Computed values

When GeSi7 (I-42m) (on the lattice of SnSi7) is calculated with PBE, the hole mass (harmonic mean over directions) is 0.186 m_e, the shear modulus (Hill average) is 57.77 GPa, the Young's modulus (Hill average) is 133.8 GPa, the elastic constant C11 is 126.4 GPa and the elastic constant C12 is 34.39 GPa.
We ran PBEsol on Sc2InGaO6 (P-6m2) (under an applied pressure of 6 GPa) and found that its lattice constant a is 3.372 Å, its lattice constant c is 11.70 Å, its density is 5.338 g/cm³, its mean distance to the nearest neighbour is 2.007 Å, its shortest distance from O to its first shell of neighbours is 1.890 Å and its longest distance from O to its first shell of neighbours is 2.159 Å.
We ran PBEsol on TiNbMoN3 (P3m1) and found that its density of states within about 0.2 eV of the Fermi level is 0.440 states/eV per atom.
We ran LDA on Na4MnSiF12 (R-3m) (remark: doubtful) and found that its hole mass (harmonic mean over directions) is 7.169 m_e.
When W3MoO12 (P4) (-3.6% biaxial strain in the (100) plane) is calculated with PBEsol, the lattice constant c is 7.599 Å, the density is 6.839 g/cm³, the mean distance to the nearest neighbour is 1.827 Å, the shortest distance from W to its first shell of neighbours is 1.761 Å, the longest distance from W to its first shell of neighbours is 1.911 Å and the strain normal to the (100) plane is 1.318 %.
We ran r2SCAN+rVV10 on ThFe2 (Fd-3m) (under an applied pressure of 12 GPa) and found that its magnetic moment is 1.1 μB per atom.
We ran r2SCAN on ordered CsCl0.5Br0.5 (Fm-3m) and found that its Poisson's ratio (Hill average) is 0.267, its longitudinal speed of sound in a polycrystal is 2.652 km/s, its transverse speed of sound in a polycrystal is 1.496 km/s and its elastic Debye temperature is 147.2 K.
When Cs2Co2O3 (Pnma) is calculated with PBE+U, the volume is 23 Å³ per atom.
When 15R-ZnS (+1% strain along [1-100], no Poisson relaxation) is calculated with SevenNet-0 (machine-learned potential), the energy relative to the unstrained cell is 0.727 meV/atom and the uniaxial stress, positive in tension is 1.142 GPa.
We ran PET-OMat-S (machine-learned potential) on LuScO3 (R3m) (+3% strain along [0001], no Poisson relaxation) (remark: without LO-TO splitting) and found that its highest zone-center phonon is 571 cm⁻¹.
We ran PBE on CuGaW2O8 (P2) (+1.5% (010) biaxial strain) and found that its energy relative to the unstrained cell is 3.633 meV/atom and its mean in-plane stress, positive in tension is 3.698 GPa.
When ErNbC2 (R-3m) is calculated with PBEsol, the formation energy is -0.5 eV per atom.
We ran PBEsol on HfSnGe4Si2O16 (C2/m) and found that its hole mass (harmonic mean over directions) is 1.497 m_e.
When Sc2O2S (P6_3/mmc) is calculated with revPBE, the electron effective mass is 0.81 electron masses.
We ran PBEsol on fluorite-type BaCl2 and found that its lattice constant a is 7.266 Å, its density is 3.605 g/cm³ and its mean distance to the nearest neighbour is 3.146 Å. When BaCl2 (Fm-3m) is measured, a = 7.311 Å (fluorite). When BaCl2 (α, Pnma) is measured, the density is 3.86 g/cm³.
When TaZn2 (Cmmm) (-1.6% uniaxial strain along [001]) is calculated with PBEsol, the density of states within about 0.2 eV of the Fermi level is 0.295 states/eV per atom, the energy relative to the unstrained cell is 1.612 meV/atom and the uniaxial stress, positive in tension is -1.722 GPa.
We ran PBEsol on SnGe2SiO8 (Immm) (+3% uniaxial deformation along [001]) and found that its hole mass (harmonic mean over directions) is 1.398 m_e, its energy relative to the unstrained cell is 9.181 meV/atom and its uniaxial stress, positive in tension is 10.11 GPa.
We ran PET-OMat-S (machine-learned potential) on GeSi2O6 (C2) (+3% uniaxial deformation along [100]) and found that its energy relative to the unstrained cell is 2.616 meV/atom and its uniaxial stress, positive in tension is 2.077 GPa.
When alpha-Si3N4 (shear strain of +3.6% between the [0001] and [1-100] directions) is calculated with SevenNet-0 (machine-learned potential), the energy relative to the unstrained cell is 4.992 meV/atom and the shear stress is 4.164 GPa.
When Sn2CO6 (C222) is calculated with PBE, the electron effective mass is 0.41 electron masses.
When AlBN2 (P3m1) (+4.5% (0001) biaxial strain) is calculated with PW91, the energy relative to the unstrained cell is 51.53 meV/atom and the mean in-plane stress, positive in tension is 20.01 GPa.
When GaAl2PAs2 (I-4m2) is calculated with r2SCAN, the hole mass (harmonic mean over directions) is 0.251 m_e.
We ran rigid-ion Morse (force field) on MgZnAl4O8 (F-43m) (-1% uniaxial strain along [001]) and found that its volume is 9 Å³ per atom.
When GeTiO4 (Cmmm) (in the unit cell of GeSiO4) is calculated with PBE, the calculated band gap is 1.5 eV.
We ran PBE on B2 ScRu (Pm-3m) (+1.5% biaxial strain in the (001) plane) and found that its density of states within about 0.2 eV of the Fermi level is 0.987 states/eV per atom, its mean Fermi velocity is 4.854 10⁵ m/s, its energy relative to the unstrained cell is 5.658 meV/atom and its mean in-plane stress, positive in tension is 3.827 GPa.
We ran PBE on YSc2N3 (C2/m) (-0.5% (100) biaxial strain) and found that its energy relative to the unstrained cell is 0.980 meV/atom and its mean in-plane stress, positive in tension is -2.189 GPa.
When hexagonal GeO2 (+3% (0001) biaxial strain) is calculated with PBEsol, the lowest optical phonon at the zone centre (negative if imaginary) is 102.7 cm⁻¹, the mean electronic relative permittivity is 3.091, the long-wavelength refractive index (mean over directions) is 1.758 and the birefringence (extraordinary less ordinary index) is 0.015. In experiments on unstrained GeO2 (P42/mnm), the electronic permittivity is 4.1 (in the basal plane). In experiments on unstrained GeO2 (hexagonal, P3121), the size of the birefringence is 0.04. In experiments on unstrained GeO2 (quartz, P3121), the refractive index is 1.735.
When CdZn2S2Se (I-4m2) (+2% uniaxial deformation along [100]) is calculated with optB88-vdW, the energy relative to the unstrained cell is 1.863 meV/atom and the uniaxial stress, positive in tension is 1.258 GPa.
When AgGaSeTe (P4/mmm) is calculated with LDA, the density of states within about 0.2 eV of the Fermi level is 0.436 states/eV per atom and the mean Fermi velocity is 7.976 10⁵ m/s.
We ran HSE06@PBE on La2LuAlO6 (P4/mmm) and found that its calculated band gap is 4.1 eV.
We ran PET-OMAD-S+D3(BJ) (machine-learned potential) on Bi6TeSe5 (P3m1) (-1.5% biaxial strain in the (0001) plane, other dimensions held) and found that its energy relative to the unstrained cell is 4.194 meV/atom and its mean in-plane stress, positive in tension is -1.663 GPa.
When LiAg3 (I4/mmm) is calculated with PBE, the density of states within about 0.2 eV of the Fermi level is 0.298 states/eV per atom and the mean Fermi velocity is 10.64 10⁵ m/s.